Simulation summary

formula, space group, functional, remark, cell volume per atom [Å^3/atom], expt.
S₃SeTi₂, "Cm, no. 8", DFT-LDA, -, 18.2, -
AlAsIn₄P₄, "Cm, no. 8", DFT-LDA, -, 24.3, -
Ge₄SSe₂Te, "Pm, no. 6", DFT-LDA, -, 22.3, -
La5Sn3I, P63/mcm, MACE-MPA-0 (machine-learned potential), -, 33.0, volume 31.45 Å³/atom (diffraction)
CdHg₃Se₂Te₂, "Cmm2, no. 35", Stillinger-Weber (force field), -, 30.8, -
praseodymium, "P6₃/mmc, no. 194", PBEsol+U, -, 34.3, Pr (Fm-3m): volume 34.37 Å³/atom (diffraction)
Cs2GeF6, Fm-3m, GGA-PBEsol, -, 19.6, volume 20.18 Å³/atom (diffraction)
Co₂Cu, "I4/mmm, no. 139", MEAM (force field), -, 11.4, -
CdGa₄MgO₈, "F4̄3m, no. 216", DFT-LDA, -, 10.8, -
GeO₄Ti, "Immm, no. 71", MACE-MPA-0 (machine-learned potential), -, 11.7, -
HfN₃Ti₂, "P3̄m1, no. 164", PET-MAD-S 1.6 (machine-learned potential), -, 10.3, -
NaLi2Rh3O6, C2/m, GGA-PBEsol, -, 9.8, -
Ta2Nb2V2C5N, Pm, PET-OMat-S (machine-learned potential), -, 11.3, -
C₂HfN₄Zr₅, "Pm, no. 6", PET-OMat-S (machine-learned potential), -, 12.4, -
HfLiNaO₆W, "R3, no. 146", PET-OMat-S (machine-learned potential), -, 11.9, -
Al₂CHf₆N, "C2/m, no. 12", PET-MAD-S 1.6 (machine-learned potential), -, 16.9, -
RuSi2, Fm-3m, GGA-PBEsol, -, 14.8, -
GeMg₂Sb₃Y₄, "Amm2, no. 38", GGA-PBEsol, -, 24.8, -
O₄PtRh, "Cmmm, no. 65", GGA-PBEsol, -, 10.5, -
Al4BiAs2Sb, R3m, MACE-MPA-0 (machine-learned potential), -, 27.0, -
GaInSe₂, "P3m1, no. 156", PET-OMat-S+D3(BJ) (machine-learned potential), -, 26.9, -
HfZrO4, P-4m2, GGA-PBEsol, -, 10.9, -
N₂TaTi, "P3̄m1, no. 164", GGA-PBE, -, 10.4, -
LiNaO₆Ta₂, "R3, no. 146", MACE-MPA-0 (machine-learned potential), -, 12.5, -
lithium orthogermanate, "Cmcm, no. 63", SevenNet-0+D3(BJ) (machine-learned potential), -, 9.6, volume 9.60 Å³/atom (diffraction)
ScAlB2N4, Pm, DFT-LDA, -, 8.3, -
CsCl-type CsBr, Pm-3m, GGA-PBE, -, 42.4, -
yttrium orthoaluminate, "R3̄c, no. 167", SevenNet-0 (machine-learned potential), -, 10.4, YAlO3 (P63/mmc): volume 12.34 Å³/atom (diffraction)
As₄Ga₅Sb, "R3m, no. 160", GGA-PBE, -, 25.0, -
Mo₂S₈TiV, "P1̄, no. 2", r²SCAN+rVV10, doubtful, 18.0, -
Mo₃S₄Se₂, "P1, no. 1", GFN1-xTB (tight binding), doubtful: it relaxed to a cell whose proportions differ from the given one's by over 8%, 18.5, -
Al₃InN₄, "Pm3̄m, no. 221", r2SCAN meta-GGA, -, 9.6, -